{"formula": "tetragonal Sc₂YN₃", "sg": "I4/mmm, #139", "case": "under biaxial strain of -2.25% in the (110) plane, other dimensions fixed", "xc": "PBEsol", "mean distance to the nearest neighbour [Å]": 2.170, "shortest distance from N to its first shell of neighbours [Å]": 2.124, "longest distance from N to its first shell of neighbours [Å]": 2.319}
{"formula": "PdNi3GeSi3", "sg": "Pm", "xc": "SCAN", "volume [Å³/atom]": 12.8}
{"formula": "zinc-blende SiGe", "sg": "F-43m", "measured": "Si0.5Ge0.5 (diamond-type random alloy, Fd-3m): highest zone-centre phonon 490 cm⁻¹ (film, 300 K, Raman scattering)", "xc": "revTPSS", "remark": "without LO-TO splitting", "highest zone-center phonon [cm-1]": 409}
{"formula": "trigonal LuMgKH₆", "sg": "P3m1, #156", "xc": "SevenNet-0 (machine-learned potential)", "remark": "doubtful: it relaxed to a cell whose proportions differ from the given one's by over 8%", "lowest optical phonon at the zone centre (negative if imaginary) [cm⁻¹]": -708.0}